Simulation summary

HSE06+D3 gives L12 YPd₃ a formation energy from the elements of -1.07 eV/atom. Experiment gives it a formation enthalpy of -316 kJ/mol (direct synthesis calorimetry).
r²SCAN gives K2Ce(PO4)2 in I41/amd a formation energy from the elements of -2.79 eV/atom.
SCAN predicts that LaPO₄ in P2₁/c has a formation energy from the elements of -3.34 eV/atom. Experimentally, LaPO4 (P21/c) has a formation enthalpy of -1994 kJ/mol, or -3.445 eV/atom (powder, 298 K, oxide melt solution calorimetry).
r2SCAN0 predicts that LiCa3OsO6 in R-3c has a formation energy from the elements of -2.53 eV/atom.
LAK predicts that monoclinic MoO2 in P21/c has a formation energy from the elements of -2.17 eV/atom. Experimentally, MoO2 (P21/c) has a formation enthalpy of -588.9 kJ/mol (298 K).
LDA predicts that Sr₂CaWO₆ in P2₁/c has a formation energy from the elements of -3.17 eV/atom.
HSE gives Cs₂Hg₆S₇ in P4₂nm a formation energy from the elements of -0.52 eV/atom.
vdW-DF-cx gives Fe3Al in Fm-3m a formation energy from the elements of -0.18 eV/atom. Experimentally, it has a formation enthalpy of -78 kJ/mol, or -0.202 eV/atom (assessed experimental data).
revTPSS gives Ag8SiS6 in Pna21 (remark: it relaxed far from the starting structure) a formation energy from the elements of -0.14 eV/atom.
BEEF-vdW predicts that hexagonal LaBr3 in P63/m has a formation energy from the elements of -2.05 eV/atom. In experiments on it, the formation enthalpy is -907.3 kJ/mol (powder, 298.15 K, solution calorimetry in HCl).
r²SCAN predicts that spinel FeV₂O₄ has a formation energy from the elements of -2.33 eV/atom.
revTPSS gives Heusler Pd₂HfAl in Fm3̄m a formation energy from the elements of -0.81 eV/atom.
r²SCAN gives rock salt ZrC a formation energy from the elements of -1.00 eV/atom. Measurements on it find a formation enthalpy of -184.6 kJ/mol (cubic, NaCl-type).
MS2 predicts that Heusler Co₂MnGe has a formation energy from the elements of -0.36 eV/atom. Experimentally, it has a formation enthalpy of -127 kJ/mol, or -0.328 eV per atom (give or take 0.031, at 298 K, by direct synthesis calorimetry).
rVV10 predicts that YAuGe in P6₃mc has a formation energy from the elements of -0.80 eV/atom.
HSE06+D3 gives KSb5S8 in Pc a formation energy from the elements of -0.47 eV/atom.